Computed values

According to PBEsol, HgZnSi2O6 [P3m1] has a volume of 10.5 Å³ per atom.
According to PET-OMat-S (machine-learned potential), Fe3 Sn4 [C2/m] has a volume of 18.8 Å³ per atom.
At the PBEsol level, Cd1 Cu4 S7 Si2 [C2] shows a volume of 17.9 Å³ per atom.
At the HSE06 level, V2WMo2 [R-3m] shows a volume of 14.5 Å³ per atom.
At the PBEsol level, Ag1 V7 [I4/mmm] shows a volume of 13.4 Å³ per atom.
At the SCAN level, Ag1 Au1 Cu1 In1 [I-4m2] (at 6 GPa) shows a volume of 15.9 Å³ per atom.
According to PET-OMAD-S (machine-learned potential), K2TeI2Br2 [Pmmn] has a volume of 38.3 Å³ per atom.
According to PET-OMAD-S (machine-learned potential), O6 Pb1 Sr1 Zr2 [P4/mmm] (at 6 GPa) has a volume of 13.6 Å³ per atom.
According to EAM (force field), Ag7 Al1 [Fmmm] has a volume of 17.0 Å³ per atom.
At the PET-OMat-S (machine-learned potential) level, MnFe2CoNi [Fmm2] (+2% uniaxial strain along [010]) shows a volume of 11.2 Å³ per atom.
According to r2SCAN, K1 Np2 Te6 [Immm] (+1% biaxial strain in the (001) plane) has a volume of 36.0 Å³ per atom.
In the lab, PuSb (Fm-3m) shows a volume of 30.39 Å³/atom (diffraction). According to LDA, PuSb [P63/mmc] has a volume of 28.8 Å³ per atom.
At the SevenNet-l3i5 (machine-learned potential) level, HfZrSn2O8 [Pm] shows a volume of 12.2 Å³ per atom.
According to MACE-MPA-0 (machine-learned potential), Ca2 In9 La1 [P4/mmm] has a volume of 26.8 Å³ per atom.
At the MACE-MPA-0 (machine-learned potential) level, Cs1 O2 Sc1 [R-3m] shows a volume of 16.6 Å³ per atom.
In the lab, unstrained Ni3 Sn1 (P63/mmc) shows a volume of 12.89 Å³/atom (diffraction). According to PBEsol, Ni3 Sn1 [P6_3/mmc] (-1% uniaxial strain along [0001]) has a volume of 12.4 Å³ per atom.